1. hexagonal WMoRu6 in #187, +2% biaxial strain in (0001), no Poisson relaxation: PBEsol mean nearest-neighbour distance 2.687 angstrom, d_min(Ru–first shell) 2.685 angstrom, longest Ru–neighbour distance in the first coordination sphere 2.783 angstrom
2. tetragonal RuNi in #123: WC+SOC calculated Eg 0.00 eV
3. trigonal ZrNb4VN6 in #156: PBEsol N(E) within ~0.4 eV of EF 0.530 states/eV per atom
4. cubic SnOS in #198, ε_[110] = +1%, uniaxial: PET-OMat-S (machine-learned potential) mean atomic volume 16.4 Å³/atom
5. Rh2CoZn5 in P-1: PBE a 4.943 angstrom, cell length b 6.506 angstrom, c-axis lattice parameter 7.732 angstrom
6. orthorhombic CdHgBe3Se5 in #44, +2.4% axial strain along [100] at fixed cross-section: MACE-MPA-0+D3(BJ) (machine-learned potential) strain energy Es 3.881 meV atom⁻¹, longitudinal stress in uniaxial tension (+) or compression (−) 2.420 GPa
7. monoclinic TiNb5C3N3 in #8, -0.8% equibiaxial strain in (010): PBE longest Nb–neighbour distance in the first coordination sphere 2.273 angstrom, lattice strain perpendicular to the (010) planes 0.527 %
8. monoclinic Cs2SiSe3 in #12, under +5.4% shear between [001] and [010]: r²SCAN+rVV10 calculated minimum direct energy gap 2.619 eV
9. tetragonal Pb2MoWO8 in #82, ε_[110] = -3%, uniaxial: PET-OMat-S (machine-learned potential) mean atomic volume 15.5 Å³/atom
10. orthorhombic Mg3ZnO4 in #65: LAK mean atomic volume 9.5 Å³/atom
11. Mn3Ni2Si in Fd-3m, +1.5% biaxial strain in the (001) plane: PBEsol N(E) within ~0.4 eV of EF 0.728 states/eV per atom, spin polarisation near the Fermi level -23.10 %, largest atomic spin magnetic moment 3.288 μB, strain energy Es 4.816 meV atom⁻¹, mean biaxial stress (tension positive) 4.387 GPa
12. rhombohedral GaAlPAs in #160, +0.5% equibiaxial strain in (11-20): rSCAN calculated Eg 1.58 eV
13. hexagonal In2GaAlS6 in #187, pressure: 0.5 GPa: LAK (remark: doubtful) hole effective mass (harmonic mean over directions) 1.141 m0
14. SnGe3Si2N8 in Pm: PBEsol mean atomic volume 12.3 Å³/atom
15. InYAl2N4 in P-42m: HSE06 calculated Eg 2.49 eV
16. rhombohedral Na3GdBr6 in #146, ε_[0001] = -0.75%, uniaxial: PBE largest atomic spin magnetic moment 6.765 μB, strain energy Es 0.116 meV atom⁻¹, longitudinal stress in uniaxial tension (+) or compression (−) -0.126 GPa
17. tetragonal Pb2HfSnO6 in #107: MACE-MPA-0 (machine-learned potential) mean atomic volume 14.4 Å³/atom
18. monoclinic Ba2CrFeO5 in #9: PBE+U mean atomic volume 15.7 Å³/atom
19. rhombohedral PbSnO2 in #160, -3% equibiaxial strain in (0001): r2SCAN strain energy Es 14.48 meV atom⁻¹, mean biaxial stress (tension positive) -4.385 GPa
20. orthorhombic LaNiGa2 in #65, +0.75% equibiaxial strain in (001): LDA a 4.190 angstrom, cell length b 17.38 angstrom, c-axis lattice parameter 4.123 angstrom, theoretical density 7.456 g/cm^3, mean nearest-neighbour distance 2.591 angstrom, d_min(Ni–first shell) 2.385 angstrom
21. NbMnC in Pnc2: PBEsol net magnetization 0.46 μB per atom
22. tetragonal Cr2CN in #123: SevenNet-l3i5 (machine-learned potential) (remark: not the ground state) bulk modulus B0 282 GPa
23. hexagonal TaNbS4 in #187: rVV10 N(E) within ~0.2 eV of EF 0.858 states/eV per atom, isotropic shear modulus μ (Hill approximation) 30.89 GPa, VRH Young's modulus 77.58 GPa, stiffness matrix element C11 179.3 GPa, stiffness matrix element C12 63.97 GPa, stiffness matrix element C13 11.82 GPa
24. orthorhombic LiTaO3 (lithium tantalate) in #63: MACE-MPA-0 (machine-learned potential) ΔHf -2.71 eV per atom [experiment: LiTaO3 (rhombohedral, R3c): formation enthalpy -1416 kJ/mol (powder, 298 K, oxide melt solution calorimetry with thermochemical cycle)]